Calculated properties

compound & symmetry & functional & result & measured \\
\hline
rocksalt HfN & #225 & RPBE & bulk elastic modulus 258 GPa & bulk modulus = 260 GPa \\
trigonal Au1 Cu5 Sn6 & #164 & AM05 & formation energy -0.09 eV/atom & - \\